Computed values

When rhombohedral AgCrSe$_2$ in R$\bar{3}$m is calculated with PBE, the formation energy per atom is -0.30 eV/atom.
Experimentally, TlBiS2 (R-3m) at ambient pressure has a band gap of 0.4 eV. When rhombohedral TlBiS$_2$ in R$\bar{3}$m (at 1.5 GPa) is calculated with HSE06@PBE, the theoretical lowest direct bandgap is 0.743 eV.
We ran PBE on hexagonal MoNbN$_2$ in P$\bar{6}$m2 (-1.6% uniaxial strain along [0001]) and found that its atomic volume is 10.3 Å3/atom.
We ran r2SCAN on W2MoN3 in Imm2 (Imm2 order with 50% unlike pairs) and found that its unit-cell edge length a is 2.860 angstrom, its lattice parameter b is 17.28 angstrom, its c lattice constant is 4.960 angstrom, its theoretical density is 13.70 g/cm³ and its average nearest-neighbor distance is 2.163 angstrom.
When monoclinic Sn$_3$Ge$_3$N$_8$ in C2 is calculated with PBE, the hole effective mass (harmonic mean over directions) is 1.553 m0.
We ran PBE on an atomically thin sheet of Ga$_3$Se$_2$S and found that its unit-cell edge length a is 3.761 angstrom, its lattice parameter b is 19.52 angstrom, its average nearest-neighbor distance is 2.434 angstrom, its thickness between the outermost atoms is 4.933 angstrom, its minimum first-shell coordination distance d$_{min}$ of Se is 2.489 angstrom and its maximum distance from Se to its first-shell neighbors is 2.502 angstrom.
We ran PET-OMat-S (machine-learned potential) on ScGaAl2N4 in P-42m and found that its atomic volume is 11.9 Å3/atom.
Experiment gives unstrained AlN (P63mc) a band gap of 6.02 eV. When AlN (+1.2% uniaxial strain along [11-20]) is calculated with HSE06@PBE, the theoretical lowest direct bandgap is 5.294 eV.
In experiments on LiBr (rock salt, Fm-3m), the band gap is 7.6 eV (mostly low-temperature values). When wurtzite LiBr is calculated with GW (G0W0 from PBEsol), the theoretical lowest direct bandgap is 7.483 eV.
In experiments on unstrained Ga4Se3S (alloy, P-6m2), the highest zone-centre phonon is 324.9 cm⁻¹ (300 K, Raman scattering). When Ga4Se3S in P3m1 (-3.6% biaxial strain in the (0001) plane) is calculated with LDA (remark: without LO-TO splitting), the highest-frequency Γ mode without LO–TO splitting is 365 cm-1.
When an atomically thin sheet of BiInBr$_6$ (+4.8% biaxial strain in its plane) is calculated with HSE06, the theoretical lowest direct bandgap is 4.125 eV.
When trigonal TaNb$_2$TiCo$_8$ in P3m1 is calculated with r2SCAN (remark: doubtful), the DOS near E$_F$ (about ±0.4 eV) is 1.274 states/eV per atom, the DOS spin polarization near E$_F$ is -17.98 % and the highest spin moment of any atom is 1.657 μ_B.
We ran PBE on tetragonal Sc$_3$Fe$_4$IrC$_2$ in P4/mbm and found that its unit-cell edge length a is 9.247 angstrom and its c lattice constant is 2.901 angstrom.
When MnRu3 in Pmmm is calculated with PBE, the magnetic moment per atom is 0.40 μB per atom.
We ran GFN1-xTB (tight binding) on tetragonal Pb$_4$HgSe$_5$ in I4/mmm and found that its lowest zone-centre optic mode frequency (negative when imaginary) is 19.19 cm-1.
When orthorhombic TiVO$_4$ in Cmmm (+1% uniaxial strain along [001]) is calculated with PW91, the DOS near E$_F$ (about ±0.2 eV) is 0.510 states/eV per atom, the DOS spin polarization near E$_F$ is 97.86 % and the highest spin moment of any atom is 0.914 μ_B.
We ran MACE-MPA-0 (machine-learned potential) on spinel V$_3$O$_4$ (remark: without LO-TO splitting) and found that its highest-frequency Γ mode without LO–TO splitting is 605 cm-1.
We ran PBE on La2NiSnO6 in P21/c (+1% biaxial strain in the (001) plane) and found that its magnetic moment per atom is 0.20 μB per atom.
We ran PBE on orthorhombic Hf$_2$ZrTiO$_8$ in Pmm2 (at 10 GPa) (remark: doubtful: the differences between the cells may be largely numerical noise or rounding) and found that its average electron effective mass is 1.28 m0.
We ran r2SCAN on orthorhombic BaCdOS in Cmcm (on the lattice of BaZnOS) and found that its average nearest-neighbor distance is 2.379 angstrom and its average distance from the Cd site to its 2 nearest neighbors is 2.167 angstrom.
We ran GFN1-xTB (tight binding) on orthorhombic InGaN$_2$ in Pmn2$_1$ and found that its atomic volume is 14.9 Å3/atom.
When unstrained RbBr (NaCl structure, Fm-3m) is measured, the band gap is 7.2 eV. When rock-salt RbBr (+2% biaxial strain in the (001) plane) is calculated with PBE, the theoretical band gap is 4.10 eV.
When tetragonal Tl$_2$Te$_5$ in I4/m is calculated with LDA (remark: without LO-TO splitting), the highest-frequency Γ mode without LO–TO splitting is 157 cm-1.
When ferroelectric LiTaO$_3$ (-2.4% biaxial strain in the (11-20) plane) is calculated with PBEsol, the strain perpendicular to the (11$\bar{2}$0) plane is 1.385 %.
We ran PBEsol on Ba2CrReO6 in Fm-3m (remark: doubtful) and found that its theoretical band gap is 0.00 eV.
In experiments on BaFCl (P4/nmm) at ambient pressure, the volume is 23.25 Å³/atom (diffraction). We ran LDA on BaFCl in F-43m (at 8 GPa) and found that its atomic volume is 22.4 Å3/atom.
When tetragonal SnAs$_2$Te$_4$ in I$\bar{4}$m2 is calculated with PET-OMAD-S (machine-learned potential), the formation energy per atom is 0.03 eV/atom.
In the lab, unstrained CsSn2Cl5 (I4/mcm) shows a volume of 30.91 Å³/atom (diffraction). When CsSn2Cl5 in I4/mcm (+1% biaxial strain in the (001) plane) is calculated with PET-OMat-S (machine-learned potential), the atomic volume is 33.5 Å3/atom.
When rhombohedral CdSnSb$_2$ in R3m (+0.75% uniaxial strain along [1-100]) is calculated with MACE-MPA-0 (machine-learned potential), the strain energy per atom is 0.164 meV/atom and the uniaxial normal stress (compression negative) is 0.199 GPa.
We ran LDA on tetragonal SiO$_2$ in I4$_1$/amd and found that its total-energy difference E − E_C2/c is -27.46 meV/atom.
Experimentally, unstrained ZrN (Fm-3m) has a volume of 11.99 Å³/atom (diffraction). When rock-salt ZrN in Fm-3m (+2% biaxial strain in the (001) plane) is calculated with RPBE, the atomic volume is 12.6 Å3/atom.
When monoclinic Ni$_4$SiGe$_3$ in Pm (+2.4% shear strain between [001] and [100]) is calculated with PET-OMat-S (machine-learned potential), the strain energy per atom is 2.426 meV/atom and the shearing stress is 2.459 GPa.